Relaxed structures from a DFT study of Al on Pb's site in PbSe (Fm-3m)

They can include metastable forms and reference structures, such as a clean host or a free molecule. Learned potentials proposed many of the starting structures, and made any amorphous part.

A periodic cell (AlPb26Se27, charge +1), relaxed in r2SCAN+rVV10 with forces of up to 0.12 eV/Å left:
54
Lattice="9.2109 0 -9.2109 0 9.2109 -9.2109 9.2109 9.2109 0" pbc="T T T"
Pb 12.322 12.306 -18.358
Pb 15.407 15.452 -18.365
Al 9.686 9.22 -17.944
Se 9.242 9.215 -15.553
Se 12.243 12.287 -15.386
Se 15.328 15.355 -15.415
Pb 6.169 9.226 -15.327
Pb 9.278 12.308 -15.313
Pb 15.405 12.295 -15.3
Pb 12.363 15.362 -15.272
Pb 12.428 9.234 -15.21
Se 9.157 6.137 -12.335
Pb 3.099 9.229 -12.254
Se 6.076 9.207 -12.343
Pb 9.25 9.226 -12.285
Se 12.227 9.211 -12.288
Se 9.157 12.267 -12.338
Se 15.297 12.266 -12.332
Se 12.216 15.356 -12.303
Pb 6.192 6.151 -12.234
Pb 12.338 6.159 -12.228
Pb 15.444 9.226 -12.193
Pb 6.193 12.298 -12.231
Pb 12.336 12.296 -12.229
Pb 9.27 15.45 -12.228
Se 9.142 2.302 -9.277
Se 6.085 6.136 -9.262
Se 9.103 9.234 -9.323
Se 6.082 12.27 -9.263
Se 9.143 16.136 -9.276
Pb 6.191 2.999 -9.156
Se 12.2 6.157 -9.236
Pb 9.257 6.256 -9.167
Se 2.862 9.214 -9.179
Pb 6.135 9.226 -9.172
Se 15.217 9.211 -9.231
Pb 9.261 12.224 -9.164
Se 12.201 12.273 -9.236
Pb 3.118 6.145 -9.149
Pb 12.368 9.229 -9.146
Se 6.117 3.066 -6.202
Se 3.03 6.148 -6.177
Se 9.184 6.155 -6.222
Se 6.131 9.211 -6.191
Se 9.183 12.274 -6.221
Pb 3.148 3.099 -6.065
Pb 0.064 6.144 -6.094
Pb 6.196 6.16 -6.085
Pb 9.275 9.228 -6.058
Se 12.274 9.215 -6.145
Se 9.189 9.211 -3.198
Se 3.008 3.067 -3.093
Se 6.086 6.146 -3.121
Pb 0.059 3.003 -3.022

A periodic cell (AlPb63Se64, charge +1), relaxed in r2SCAN+rVV10:
128
Lattice="-12.2813 0 12.2813 0 12.2813 12.2813 -12.2813 12.2813 0" pbc="T T T"
Pb -9.195 9.213 0.036
Se -12.217 12.29 2.928
Pb -6.114 3.079 3.109
Se -3.05 3.073 3.087
Pb -9.181 6.148 3.104
Se -6.12 6.149 3.094
Pb -3.044 6.146 3.102
Pb -12.249 9.213 3.089
Se -9.192 9.219 3.092
Pb -6.108 9.215 3.11
Pb -9.09 12.289 3.197
Se -12.263 9.229 6.123
Se -15.331 12.291 6.142
Se -12.264 15.353 6.122
Pb -9.178 3.079 6.171
Se -6.124 3.08 6.163
Pb -12.262 6.143 6.177
Se -9.193 6.149 6.165
Se -3.045 6.15 6.162
Pb -6.105 6.15 6.181
Pb -15.335 9.217 6.167
Pb -9.178 9.217 6.177
Se -6.123 9.22 6.165
Pb -3.053 9.216 6.173
Pb -18.393 12.29 6.178
Se -9.2 12.291 6.185
Pb -6.098 12.29 6.191
Pb -15.336 15.363 6.165
Pb -12.263 18.438 6.176
Pb -12.247 12.289 6.262
Se -9.201 3.074 9.235
Pb -15.332 6.139 9.235
Se -12.265 6.141 9.24
Pb -9.186 6.147 9.241
Se -6.126 6.15 9.242
Pb -18.402 9.219 9.233
Se -15.337 9.221 9.232
Pb -12.264 9.194 9.201
Se -9.201 9.219 9.236
Pb -6.115 9.217 9.234
Se -3.054 9.23 9.233
Se -18.431 12.291 9.239
Pb -15.354 12.29 9.219
Se -12.284 12.291 9.177
Se -6.13 12.291 9.225
Pb -18.404 15.362 9.233
Se -15.337 15.36 9.231
Pb -12.264 15.387 9.2
Se -9.202 15.362 9.235
Pb -15.333 18.442 9.235
Se -12.265 18.44 9.239
Pb -9.178 12.29 9.251
Pb -3.022 12.29 9.266
Se -12.285 2.344 12.282
Pb -18.389 6.142 12.306
Se -15.327 6.141 12.304
Se -9.216 6.153 12.307
Pb -12.255 6.257 12.309
Se -18.444 9.227 12.306
Pb -15.365 9.195 12.304
Se -12.281 9.155 12.286
Pb -9.159 9.214 12.311
Se -6.113 9.218 12.306
Pb -3.049 9.305 12.313
Pb -18.306 12.29 12.321
Se -15.392 12.29 12.285
Pb -12.25 12.291 12.319
Se -9.292 12.291 12.303
Pb -6.092 12.29 12.313
Se -3.164 12.29 12.302
Pb -3.05 15.276 12.314
Pb -21.479 15.366 12.316
Se -18.445 15.353 12.306
Pb -15.366 15.386 12.305
Se -12.281 15.427 12.287
Pb -9.159 15.366 12.31
Se -6.113 15.363 12.306
Pb -12.256 18.326 12.309
Pb -18.391 18.438 12.306
Se -15.328 18.439 12.304
Se -9.216 18.428 12.307
Se -12.284 22.236 12.281
Se -21.64 12.29 12.351
Al -24.038 12.29 12.811
Se -12.264 12.29 15.276
Pb -3.084 12.291 15.338
Se -12.259 6.153 15.351
Se -15.331 9.218 15.367
Pb -12.255 9.214 15.407
Se -9.194 9.224 15.373
Se -18.383 12.29 15.37
Pb -15.316 12.29 15.392
Pb -9.181 12.29 15.386
Se -6.122 12.29 15.378
Pb -24.531 15.366 15.368
Se -21.474 15.361 15.374
Pb -18.389 15.364 15.391
Se -15.331 15.362 15.367
Pb -12.257 15.366 15.407
Se -9.194 15.357 15.373
Pb -21.461 18.433 15.385
Se -18.401 18.431 15.375
Pb -15.325 18.433 15.383
Se -12.259 18.428 15.351
Pb -18.396 21.501 15.391
Se -15.332 21.507 15.368
Se -15.346 12.29 18.442
Se -9.194 12.29 18.444
Se -18.403 15.361 18.446
Se -21.475 18.432 18.447
Se -15.327 18.431 18.443
Se -18.404 21.501 18.445
Se -12.262 9.219 18.454
Pb -12.257 12.291 18.476
Pb -21.459 15.364 18.458
Pb -15.334 15.364 18.453
Se -12.262 15.362 18.454
Pb -18.386 18.43 18.462
Pb -21.458 21.502 18.451
Se -12.268 12.29 21.405
Pb -12.255 9.304 21.515
Pb -9.23 12.291 21.483
Pb -12.255 15.278 21.516
Pb -18.397 15.364 21.515
Se -15.336 15.351 21.515
Pb -21.467 18.433 21.522
Se -18.407 18.431 21.523
Se -21.482 21.506 21.516

A periodic cell (AlPb26Se27, charge +1), relaxed in r2SCAN+rVV10 with forces of up to 0.11 eV/Å left:
54
Lattice="9.2109 0 -9.2109 0 9.2109 -9.2109 9.2109 9.2109 0" pbc="T T T"
Pb 12.251 12.259 -18.404
Se 9.219 9.21 -15.693
Pb 6.177 9.213 -15.376
Pb 9.236 12.26 -15.389
Se 15.37 15.36 -15.389
Se 12.287 12.275 -15.35
Pb 12.309 15.342 -15.333
Pb 9.185 9.214 -12.354
Pb 12.279 6.134 -12.271
Se 9.186 6.159 -12.279
Pb 3.052 9.208 -12.255
Se 6.131 9.202 -12.297
Se 12.237 9.208 -12.256
Se 9.189 12.253 -12.284
Pb 12.283 12.289 -12.275
Se 15.333 12.264 -12.304
Pb 15.338 15.335 -12.3
Pb 9.208 15.377 -12.251
Se 12.25 15.358 -12.268
Pb 9.206 3.042 -12.236
Se 9.205 2.521 -9.222
Pb 6.192 3.043 -9.222
Pb 3.05 6.173 -9.2
Se 6.148 6.158 -9.241
Pb 9.22 6.224 -9.207
Se 12.262 6.165 -9.204
Al 0.009 9.209 -9.208
Se 2.729 9.209 -9.212
Pb 6.067 9.212 -9.243
Se 9.208 9.228 -9.219
Pb 12.385 9.216 -9.175
Se 15.671 9.204 -9.233
Pb 9.227 12.245 -9.206
Se 6.144 12.252 -9.239
Se 12.264 12.258 -9.205
Se 9.204 15.894 -9.224
Se 6.163 3.055 -6.179
Pb 6.167 6.134 -6.152
Pb 0.025 6.176 -6.171
Se 9.224 6.164 -6.165
Se 6.172 9.206 -6.188
Se 9.227 12.26 -6.163
Pb 3.11 3.085 -6.118
Se 3.078 6.153 -6.141
Pb 3.098 9.217 -6.122
Se 12.28 9.211 -6.15
Pb 6.161 12.287 -6.146
Pb 9.255 9.213 -6.048
Se 3.038 3.054 -3.053
Pb 6.133 3.078 -3.089
Se 6.123 6.144 -3.094
Pb 6.13 9.21 -3.085
Se 9.192 9.205 -2.758
Pb 6.18 6.167 -0.015

A periodic cell (AlPb63Se64, charge +1), relaxed in r2SCAN+rVV10:
128
Lattice="-12.2813 0 12.2813 0 12.2813 12.2813 -12.2813 12.2813 0" pbc="T T T"
Pb -3.035 3.038 0.008
Se -12.276 12.285 2.641
Pb -12.272 9.253 3.047
Pb -15.3 12.286 3.036
Pb -12.273 15.317 3.049
Pb -6.126 3.079 3.082
Se -3.06 3.069 3.075
Se -6.131 6.144 3.072
Pb -3.061 6.14 3.079
Pb -9.197 6.151 3.084
Se -9.208 9.219 3.073
Pb -6.135 9.215 3.083
Se -6.133 3.072 6.148
Pb -3.064 3.079 6.142
Se -9.209 6.145 6.15
Se -3.055 6.145 6.147
Pb -15.347 9.211 6.144
Se -12.274 9.23 6.141
Pb -9.198 9.215 6.146
Se -6.133 9.223 6.149
Se -15.324 12.286 6.138
Se -9.216 12.285 6.131
Se -12.274 15.339 6.143
Pb -9.2 3.079 6.155
Pb -12.272 6.145 6.15
Pb -6.131 6.148 6.15
Pb -3.065 9.215 6.152
Pb -18.41 12.284 6.152
Pb -12.272 12.286 6.243
Pb -12.273 3.037 9.247
Se -9.207 3.069 9.222
Pb -6.139 3.079 9.216
Pb -15.347 6.14 9.215
Se -12.275 6.13 9.23
Pb -9.202 6.139 9.219
Se -6.134 6.145 9.227
Pb -3.066 6.152 9.215
Pb -18.419 9.211 9.216
Se -15.342 9.216 9.22
Pb -12.276 9.182 9.194
Se -9.206 9.215 9.221
Pb -6.129 9.215 9.216
Se -3.058 9.22 9.223
Se -18.424 12.286 9.238
Pb -15.384 12.285 9.178
Se -12.268 12.284 9.191
Pb -9.177 12.285 9.195
Se -6.118 12.285 9.23
Se -15.342 15.355 9.22
Pb -12.276 15.39 9.19
Se -9.206 15.355 9.221
Se -12.275 18.44 9.231
Pb -21.527 12.286 9.263
Se -12.275 2.702 12.288
Pb -18.412 6.145 12.291
Se -15.332 6.131 12.287
Se -9.217 6.129 12.291
Pb -12.272 6.191 12.29
Se -18.421 9.231 12.288
Pb -15.37 9.181 12.287
Se -12.273 9.19 12.289
Pb -9.174 9.179 12.294
Se -6.127 9.23 12.29
Pb -21.515 9.252 12.29
Al -24.553 12.287 12.291
Se -21.921 12.285 12.287
Pb -18.32 12.287 12.29
Se -15.37 12.284 12.293
Pb -12.266 12.282 12.295
Se -9.176 12.286 12.286
Pb -6.217 12.285 12.291
Se -2.631 12.286 12.288
Pb -21.513 15.317 12.29
Se -18.419 15.339 12.288
Se -6.127 15.341 12.29
Pb -15.373 15.39 12.287
Se -12.272 15.376 12.29
Pb -9.173 15.389 12.292
Pb -18.412 18.424 12.291
Se -15.331 18.439 12.287
Pb -12.273 18.375 12.289
Se -9.217 18.442 12.291
Pb -15.311 21.533 12.289
Se -12.274 21.871 12.287
Se -12.271 6.129 15.345
Pb -21.525 12.285 15.318
Se -18.431 12.285 15.346
Se -6.121 12.285 15.341
Se -12.271 18.442 15.346
Se -15.342 9.215 15.356
Pb -12.269 9.179 15.387
Se -9.204 9.214 15.358
Pb -15.368 12.285 15.385
Se -12.277 12.286 15.386
Pb -9.158 12.284 15.404
Se -21.489 15.351 15.354
Pb -18.416 15.356 15.362
Se -15.342 15.355 15.356
Pb -12.27 15.389 15.388
Se -9.205 15.355 15.357
Pb -21.477 18.419 15.366
Se -18.413 18.425 15.353
Pb -15.342 18.431 15.361
Pb -18.407 21.491 15.366
Se -15.34 21.502 15.356
Pb -12.271 12.285 18.343
Se -12.272 9.23 18.435
Pb -18.413 12.284 18.431
Se -15.332 12.285 18.444
Se -9.222 12.285 18.441
Se -18.414 15.348 18.43
Se -12.273 15.341 18.435
Pb -21.482 15.356 18.428
Pb -15.344 15.356 18.432
Pb -24.553 18.424 18.431
Se -21.49 18.425 18.431
Pb -18.412 18.425 18.432
Se -15.336 18.426 18.429
Pb -21.478 21.491 18.437
Se -18.414 21.499 18.43
Pb -15.304 12.286 21.539
Pb -18.411 15.356 21.499
Se -15.34 15.353 21.504
Pb -21.483 18.431 21.501
Se -18.414 18.426 21.507
Pb -24.555 21.534 21.532
Se -21.488 21.503 21.504
Se -12.274 12.286 21.931

A periodic cell (AlPb26Se27, charge +1), relaxed in r2SCAN+rVV10:
54
Lattice="9.2109 0 -9.2109 0 9.2109 -9.2109 9.2109 9.2109 0" pbc="T T T"
Se 9.178 9.166 -15.616
Se 15.327 15.369 -15.452
Pb 9.269 12.323 -15.358
Se 12.251 12.29 -15.449
Pb 6.156 9.228 -15.319
Pb 12.343 15.352 -15.335
Se 6.058 9.218 -12.354
Se 12.197 9.222 -12.368
Se 9.15 12.295 -12.376
Se 15.294 12.279 -12.366
Se 12.217 15.371 -12.356
Se 9.147 6.147 -12.345
Pb 6.164 6.151 -12.28
Pb 9.24 9.234 -12.304
Pb 6.183 12.309 -12.275
Pb 12.317 12.295 -12.277
Se 9.268 9.336 -9.362
Se 9.188 3.167 -9.287
Se 6.103 6.191 -9.298
Se 12.252 6.18 -9.291
Se 2.346 9.252 -9.285
Se 16.035 9.253 -9.292
Se 6.101 12.284 -9.299
Se 12.239 12.297 -9.293
Se 9.176 15.564 -9.264
Pb 6.271 3.111 -9.206
Pb 12.268 3.108 -9.198
Pb 3.095 6.149 -9.207
Pb 9.26 6.055 -9.208
Pb 6.313 9.237 -9.24
Pb 12.29 9.236 -9.21
Pb 9.282 12.29 -9.211
Pb 6.188 15.351 -9.212
Al 9.197 17.952 -8.8
Se 6.125 9.215 -6.264
Se 12.24 9.217 -6.253
Se 9.184 12.255 -6.256
Se 6.116 3.068 -6.245
Se 9.177 6.118 -6.212
Se 3.039 6.151 -6.235
Pb 3.128 9.227 -6.153
Pb 3.138 3.098 -6.125
Pb 0.052 6.062 -6.081
Pb 6.182 6.138 -6.132
Pb 9.244 9.207 -6.108
Pb 6.197 12.303 -6.136
Se 6.084 6.16 -3.152
Se 9.17 9.213 -3.193
Se 3.004 3.078 -3.146
Pb 3.112 6.164 -3.073
Pb 9.248 6.178 -3.112
Pb 6.246 9.226 -3.087
Pb 12.23 9.233 -3.071
Pb 0.043 3.061 -3.031

A periodic cell (AlPb63Se64, charge +1), relaxed in r2SCAN+rVV10:
128
Lattice="-12.2813 0 12.2813 0 12.2813 12.2813 -12.2813 12.2813 0" pbc="T T T"
Al -12.236 11.785 0.526
Se -12.236 12.236 2.922
Pb -6.085 3.09 3.108
Se -3.015 3.08 3.097
Pb -9.148 6.143 3.115
Se -6.09 6.154 3.102
Se -9.164 9.227 3.098
Pb -15.295 12.288 3.095
Pb -12.228 9.127 3.199
Se -15.304 12.293 6.125
Se -9.174 12.293 6.121
Pb -9.162 3.088 6.181
Se -6.093 3.081 6.173
Pb -12.231 6.124 6.201
Pb -6.091 6.15 6.179
Se -9.163 6.154 6.172
Se -3.022 6.155 6.17
Pb -15.314 9.211 6.181
Se -12.236 9.226 6.196
Pb -9.151 9.215 6.181
Se -6.094 9.224 6.172
Pb -18.379 12.292 6.184
Pb -15.298 15.371 6.173
Se -12.234 15.361 6.154
Pb -12.234 12.288 6.259
Se -9.168 3.084 9.243
Pb -15.299 6.147 9.242
Pb -9.164 6.149 9.24
Se -12.234 6.154 9.231
Se -6.094 6.158 9.247
Pb -18.375 9.222 9.24
Se -15.307 9.231 9.242
Se -9.163 9.232 9.242
Pb -6.088 9.225 9.238
Se -3.019 9.232 9.241
Se -18.39 12.297 9.246
Pb -15.326 12.301 9.199
Se -12.231 12.308 9.174
Pb -9.126 12.301 9.208
Se -6.082 12.296 9.245
Pb -18.378 15.368 9.248
Se -15.308 15.371 9.238
Pb -12.23 15.391 9.219
Se -9.159 15.37 9.239
Pb -15.301 18.441 9.238
Se -12.234 18.458 9.241
Pb -12.231 3.054 9.278
Pb -12.231 9.204 9.259
Pb -15.217 3.083 12.321
Pb -9.236 3.089 12.32
Se -12.234 3.184 12.313
Pb -18.362 6.146 12.317
Se -15.305 6.144 12.312
Pb -12.232 6.129 12.313
Se -9.162 6.146 12.314
Pb -21.441 9.229 12.318
Se -18.37 9.247 12.314
Pb -15.295 9.191 12.311
Pb -9.16 9.193 12.311
Se -6.099 9.248 12.315
Se -12.236 9.315 12.31
Se -22.183 12.307 12.288
Pb -18.259 12.297 12.305
Se -15.357 12.307 12.295
Pb -12.218 12.278 12.33
Se -9.104 12.308 12.286
Pb -6.193 12.297 12.312
Se -2.283 12.311 12.278
Se -18.383 15.358 12.314
Pb -15.323 15.4 12.311
Se -12.232 15.409 12.304
Pb -9.126 15.398 12.311
Se -6.082 15.357 12.315
Pb -12.23 18.346 12.322
Pb -18.377 18.424 12.317
Se -15.297 18.477 12.312
Se -9.169 18.473 12.312
Pb -15.305 21.511 12.319
Se -12.237 21.661 12.361
Se -12.236 12.295 15.28
Pb -15.303 6.152 15.392
Se -12.231 6.153 15.384
Pb -18.365 9.213 15.394
Se -15.299 9.229 15.376
Pb -12.227 9.228 15.381
Se -9.166 9.229 15.376
Pb -21.438 12.288 15.371
Se -18.367 12.292 15.356
Pb -15.286 12.294 15.408
Pb -9.152 12.294 15.421
Se -6.102 12.292 15.355
Pb -12.226 15.344 15.411
Pb -24.509 15.395 15.352
Se -21.448 15.36 15.377
Pb -18.368 15.367 15.389
Se -15.302 15.361 15.379
Se -9.16 15.36 15.376
Pb -21.436 18.433 15.396
Se -18.373 18.433 15.384
Pb -15.31 18.425 15.396
Se -12.231 18.412 15.38
Pb -18.371 21.49 15.398
Se -15.302 21.508 15.38
Pb -15.307 9.218 18.453
Se -12.235 9.222 18.452
Pb -18.362 12.291 18.457
Se -15.312 12.294 18.455
Pb -12.231 12.295 18.474
Se -9.169 12.294 18.451
Pb -21.443 15.368 18.455
Se -18.374 15.362 18.454
Pb -15.298 15.364 18.463
Se -12.233 15.368 18.454
Pb -24.512 18.428 18.46
Se -21.444 18.436 18.452
Pb -18.372 18.43 18.461
Se -15.304 18.434 18.452
Pb -21.439 21.495 18.456
Se -18.376 21.505 18.454
Se -12.237 12.288 21.398
Pb -12.234 9.261 21.491
Pb -15.214 12.291 21.518
Pb -9.249 12.292 21.517
Pb -18.36 15.366 21.528
Se -15.3 15.364 21.523
Pb -21.444 18.44 21.52
Se -18.373 18.439 21.529
Se -21.453 21.515 21.524

A periodic cell (AlPb26Se27, charge +1), relaxed in r2SCAN+rVV10:
54
Lattice="9.2109 0 -9.2109 0 9.2109 -9.2109 9.2109 9.2109 0" pbc="T T T"
Se 9.232 9.214 -15.599
Pb 6.178 9.211 -15.384
Pb 12.267 9.217 -15.365
Pb 9.236 12.287 -15.361
Se 12.297 12.268 -15.362
Se 15.369 15.351 -15.395
Pb 12.319 15.344 -15.334
Pb 9.182 9.213 -12.449
Pb 9.208 3.092 -12.291
Se 9.189 6.15 -12.298
Se 6.15 9.204 -12.283
Se 12.247 9.203 -12.255
Se 9.193 12.26 -12.287
Pb 12.282 12.287 -12.28
Se 15.335 12.262 -12.302
Pb 9.218 15.344 -12.262
Pb 15.355 15.334 -12.292
Se 12.253 15.35 -12.281
Al 9.211 0.175 -9.382
Pb 6.195 9.214 -9.255
Se 9.216 2.688 -9.231
Pb 6.186 3.071 -9.226
Pb 12.268 3.076 -9.203
Se 6.146 6.14 -9.246
Se 12.254 6.145 -9.217
Pb 9.229 6.2 -9.216
Se 2.554 9.184 -9.211
Se 9.203 9.176 -9.215
Pb 12.204 9.217 -9.209
Se 15.877 9.184 -9.229
Se 6.162 12.237 -9.244
Se 12.256 12.241 -9.21
Pb 9.228 12.524 -9.218
Pb 6.212 15.349 -9.218
Pb 12.269 15.349 -9.2
Se 9.211 15.581 -9.241
Se 6.165 3.05 -6.18
Se 3.079 6.146 -6.159
Pb 6.178 6.148 -6.151
Pb 0.033 6.165 -6.167
Se 9.228 6.151 -6.181
Se 6.195 9.205 -6.181
Pb 9.23 9.22 -6.183
Se 12.299 9.209 -6.16
Pb 6.167 12.285 -6.153
Se 9.236 12.261 -6.184
Pb 3.109 3.089 -6.126
Se 3.045 3.046 -3.063
Pb 6.13 3.087 -3.096
Pb 3.078 6.135 -3.058
Se 6.12 6.138 -3.095
Pb 6.114 9.209 -3.104
Pb 12.246 9.209 -3.091
Se 9.203 9.207 -2.752

A periodic cell (AlPb26Se27, charge +1), relaxed in HSE06:
54
Lattice="9.2109 0 -9.2109 0 9.2109 -9.2109 9.2109 9.2109 0" pbc="T T T"
Pb 12.326 12.297 -18.356
Al 9.695 9.22 -17.935
Se 9.238 9.214 -15.54
Se 12.245 12.288 -15.386
Se 15.326 15.356 -15.417
Pb 6.165 9.227 -15.322
Pb 9.279 12.297 -15.309
Pb 15.408 12.296 -15.297
Pb 12.363 15.365 -15.273
Pb 12.42 9.229 -15.214
Se 9.155 6.136 -12.329
Pb 3.103 9.228 -12.259
Se 6.07 9.207 -12.349
Pb 9.249 9.228 -12.269
Se 12.224 9.212 -12.29
Se 9.156 12.268 -12.335
Se 15.296 12.262 -12.334
Se 12.213 15.357 -12.304
Pb 6.195 6.153 -12.229
Pb 12.342 6.16 -12.225
Pb 15.446 9.226 -12.192
Pb 6.197 12.298 -12.228
Pb 12.339 12.296 -12.227
Se 9.132 2.298 -9.288
Se 6.089 6.137 -9.265
Se 9.098 9.238 -9.321
Se 6.083 12.267 -9.263
Se 9.132 16.14 -9.288
Pb 6.186 2.991 -9.152
Se 12.188 6.154 -9.238
Pb 9.263 6.306 -9.161
Pb 15.397 6.252 -9.151
Se 2.878 9.215 -9.181
Pb 6.152 9.227 -9.175
Se 15.205 9.213 -9.225
Pb 9.267 12.18 -9.157
Se 12.193 12.272 -9.237
Pb 3.126 6.157 -9.144
Pb 12.364 9.225 -9.146
Se 6.115 3.064 -6.205
Se 3.033 6.143 -6.176
Se 9.181 6.154 -6.232
Se 6.13 9.211 -6.193
Se 9.182 12.272 -6.228
Pb 3.151 3.096 -6.063
Pb 0.069 6.156 -6.088
Pb 6.199 6.159 -6.084
Pb 9.277 9.225 -6.059
Se 12.274 9.215 -6.145
Se 9.195 9.213 -3.217
Se 3.003 3.065 -3.094
Se 6.086 6.148 -3.122
Pb 0.062 2.992 -3.027
Pb 9.274 6.253 -3.026

A periodic cell (AlPb26Se27, net moment 1 μB), relaxed in HSE06 with forces of up to 0.12 eV/Å left:
54
Lattice="9.2109 0 -9.2109 0 9.2109 -9.2109 9.2109 9.2109 0" pbc="T T T"
Pb 12.314 12.317 -18.361
Pb 15.409 15.454 -18.368
Al 9.692 9.217 -17.937
Se 9.243 9.218 -15.543
Se 12.256 12.304 -15.374
Se 15.334 15.353 -15.41
Pb 6.178 9.228 -15.329
Pb 9.274 12.317 -15.321
Pb 12.359 15.372 -15.275
Pb 12.431 9.236 -15.203
Se 9.155 6.132 -12.355
Se 6.071 9.209 -12.35
Se 9.156 12.276 -12.363
Pb 9.254 9.225 -12.263
Se 12.228 9.214 -12.289
Se 15.297 12.27 -12.334
Se 12.221 15.353 -12.299
Pb 6.194 6.156 -12.228
Pb 12.334 6.158 -12.211
Pb 3.094 9.227 -12.244
Pb 15.433 9.221 -12.201
Pb 6.19 12.289 -12.234
Pb 12.33 12.292 -12.213
Pb 9.269 15.456 -12.225
Se 9.144 2.282 -9.276
Se 6.066 6.134 -9.264
Se 9.087 9.211 -9.334
Se 6.057 12.275 -9.264
Se 9.138 16.151 -9.282
Pb 6.208 2.999 -9.169
Pb 9.255 6.239 -9.168
Se 12.217 6.157 -9.225
Se 2.873 9.217 -9.176
Pb 6.155 9.224 -9.17
Se 15.192 9.207 -9.247
Pb 9.246 12.183 -9.178
Se 12.205 12.291 -9.227
Pb 3.117 6.15 -9.142
Pb 12.341 9.231 -9.134
Se 6.118 3.079 -6.203
Se 3.05 6.148 -6.159
Se 9.195 6.155 -6.203
Se 6.132 9.213 -6.192
Se 9.193 12.293 -6.214
Pb 3.146 3.082 -6.069
Pb 0.073 6.149 -6.098
Pb 6.214 6.156 -6.091
Pb 9.289 9.229 -6.081
Se 12.282 9.22 -6.138
Pb 6.209 12.291 -6.094
Se 9.171 9.206 -3.229
Se 3.007 3.08 -3.092
Se 6.087 6.14 -3.124
Pb 0.044 2.997 -3.005

A periodic cell (AlPb26Se27, charge +1), relaxed in DD-RSH-CAM:
54
Lattice="9.2109 0 -9.2109 0 9.2109 -9.2109 9.2109 9.2109 0" pbc="T T T"
Pb 12.319 12.298 -18.358
Al 9.693 9.22 -17.937
Se 9.241 9.215 -15.54
Se 12.247 12.289 -15.384
Se 15.33 15.356 -15.416
Pb 6.167 9.226 -15.327
Pb 9.277 12.298 -15.316
Pb 15.407 12.296 -15.3
Pb 12.361 15.366 -15.275
Pb 12.419 9.229 -15.216
Se 9.157 6.137 -12.328
Pb 3.099 9.227 -12.257
Se 6.071 9.208 -12.348
Pb 9.246 9.227 -12.27
Se 12.227 9.212 -12.286
Se 9.158 12.266 -12.334
Se 15.298 12.262 -12.332
Se 12.214 15.357 -12.3
Pb 6.191 6.152 -12.233
Pb 12.339 6.16 -12.227
Pb 15.445 9.226 -12.192
Pb 6.193 12.297 -12.231
Pb 12.336 12.295 -12.228
Se 9.135 2.301 -9.285
Se 6.091 6.139 -9.263
Se 9.102 9.239 -9.317
Se 6.085 12.266 -9.261
Se 9.135 16.138 -9.285
Pb 6.186 2.996 -9.156
Se 12.19 6.156 -9.235
Pb 15.397 6.245 -9.155
Pb 9.259 6.298 -9.165
Se 2.878 9.216 -9.178
Pb 6.15 9.226 -9.178
Se 15.216 9.213 -9.223
Pb 9.262 12.191 -9.162
Se 12.194 12.271 -9.234
Pb 3.119 6.155 -9.147
Pb 12.36 9.225 -9.147
Se 6.119 3.065 -6.203
Se 3.035 6.143 -6.174
Se 9.184 6.156 -6.231
Se 6.134 9.212 -6.19
Se 9.185 12.271 -6.226
Pb 3.149 3.095 -6.065
Pb 0.066 6.155 -6.095
Pb 6.197 6.159 -6.087
Pb 9.276 9.225 -6.063
Se 12.276 9.216 -6.143
Se 9.197 9.213 -3.208
Se 3.005 3.066 -3.09
Se 6.088 6.149 -3.12
Pb 0.058 2.997 -3.028
Pb 9.27 6.246 -3.027

A periodic cell (AlPb26Se27, net moment 1 μB), relaxed in DD-RSH-CAM with forces of up to 0.11 eV/Å left:
54
Lattice="9.2109 0 -9.2109 0 9.2109 -9.2109 9.2109 9.2109 0" pbc="T T T"
Pb 12.307 12.316 -18.363
Pb 15.411 15.446 -18.371
Al 9.691 9.217 -17.938
Se 9.244 9.218 -15.543
Se 12.258 12.305 -15.372
Se 15.337 15.353 -15.409
Pb 6.181 9.228 -15.331
Pb 9.271 12.316 -15.327
Pb 12.358 15.372 -15.276
Pb 12.427 9.236 -15.207
Se 9.157 6.134 -12.352
Se 9.159 12.275 -12.361
Se 6.072 9.209 -12.349
Pb 9.251 9.224 -12.272
Se 12.229 9.214 -12.286
Se 15.299 12.27 -12.332
Se 12.222 15.353 -12.297
Pb 6.191 6.154 -12.231
Pb 12.332 6.158 -12.212
Pb 3.092 9.227 -12.241
Pb 15.431 9.221 -12.204
Pb 6.188 12.29 -12.237
Pb 12.328 12.292 -12.215
Pb 9.265 15.448 -12.223
Se 9.145 2.283 -9.275
Se 6.069 6.136 -9.262
Se 9.089 9.211 -9.332
Se 6.059 12.274 -9.261
Se 9.138 16.151 -9.282
Pb 6.21 3.005 -9.172
Pb 9.252 6.221 -9.171
Se 12.219 6.159 -9.223
Se 2.873 9.217 -9.175
Pb 6.146 9.223 -9.172
Se 15.203 9.207 -9.245
Pb 9.243 12.203 -9.181
Se 12.207 12.291 -9.225
Pb 3.111 6.15 -9.144
Pb 12.338 9.231 -9.135
Se 6.12 3.08 -6.202
Se 3.053 6.148 -6.157
Se 9.197 6.157 -6.202
Se 6.136 9.213 -6.191
Se 9.195 12.292 -6.213
Pb 3.144 3.081 -6.071
Pb 0.071 6.15 -6.104
Pb 6.212 6.156 -6.093
Pb 9.288 9.229 -6.085
Se 12.284 9.22 -6.136
Pb 6.207 12.291 -6.096
Se 9.174 9.207 -3.218
Se 3.008 3.08 -3.09
Se 6.088 6.141 -3.123
Pb 0.041 3.003 -3.003
